Simulation summary

1. cubic FeGe: revPBE+D3 enthalpy of formation -0.24 eV atom⁻¹
2. α-Sr: GGA-PBE second-order elastic constant C$_{33}$ 14.2 GPa, second-order elastic constant C$_{44}$ 12.6 GPa, second-order elastic constant C$_{66}$ 12.6 GPa [experiment: C44 = 9.9 GPa (from measured phonon spectra)]
3. rock salt TiN (Fm$\bar{3}$m): r²SCAN, harmonic TO phonon frequency at Γ 522 cm^-1
4. D024 HfPd$_3$ (P6$_3$/mmc): HSE06, corrected for spin-orbit coupling enthalpy of formation -1.00 eV atom⁻¹ [experiment: formation enthalpy = -354 kJ/mol]
5. beta-alumina (NaAl$_{11}$O$_{17}$): HSE06 hybrid DFT enthalpy of formation -3.08 eV atom⁻¹
6. 1T-ZrSe2 (P-3m1): GGA-PBEsol V/N 24.7 Å^3/atom
7. Pb4Ga4GeS12 (P-421c): vdW-DF2 calculated band gap E$_g$ 2.10 eV [experiment: band gap = 2.35 eV (optical spectrum)]
8. Cs2HfF6 (P-3m1): vdW-DF2 (remark: without LO-TO splitting) highest optical phonon frequency at Γ 552 cm^-1
9. scheelite-type BaMoO$_4$ (I4$_1$/a), r²SCAN-relaxed geometry: r²SCAN with independent particles and HSE06's gap, where absorption reaches 1 per μm calculated optical bandgap 5.69 eV [experiment: band gap = 4.43 eV (Urbach fit of absorption edge)]
10. CsCeCdSe$_3$ (cesium cerium cadmium selenide) (Cmcm): HSE06 hybrid DFT lattice parameter along the a axis 4.433 Å, b 16.178 Å, lattice constant c 11.539 Å [experiment: a = 4.388, b = 15.758, c = 11.424 Å (153 K, diffraction, on the paper's own axes)]
11. sillenite Bi$_{12}$TiO$_{20}$: vdW-DF-cx enthalpy of formation -1.47 eV atom⁻¹
12. L12 ThRh$_3$: optB88-vdW V/N 17.7 Å^3/atom [experiment: volume = 17.73 Å³/atom (diffraction)]